{"compound": "AlFe4Th4Si3", "space_group": "#99", "method": "r2SCAN", "net spin moment [μB/atom]": 0.00}
{"compound": "Sr15Cu(O2)16", "space_group": "C2/m", "method": "r2SCAN0", "remark": "the magnetic order is undecided", "net spin moment [μB/atom]": 0.02}
{"compound": "TcIn22Sc8NiS48", "space_group": "#146", "method": "r2SCAN", "remark": "the magnetic order is undecided", "net spin moment [μB/atom]": 0.00}
{"compound": "In17EuSbSe8S9", "space_group": "#156", "method": "r2SCAN+rVV10", "remark": "the magnetic order is undecided", "net spin moment [μB/atom]": 0.19}
{"compound": "AlIn2AgSb2Te2", "space_group": "#115", "method": "r2SCAN+rVV10", "net spin moment [μB/atom]": 0.00}
{"compound": "Co7NaF16", "space_group": "#97", "method": "r2SCAN+U", "remark": "the magnetic order is undecided", "net spin moment [μB/atom]": 0.16}
{"compound": "GaNiCoMn", "space_group": "#131", "method": "r2SCAN", "net spin moment [μB/atom]": 1.26, "measured": "GaNiCoMn (F-43m): saturation moment per atom = 1.117 μB (5 K, SQUID magnetometry)"}
{"compound": "Ca2BaLi4Si2N6", "space_group": "#12", "method": "r2SCAN", "net spin moment [μB/atom]": 0.00}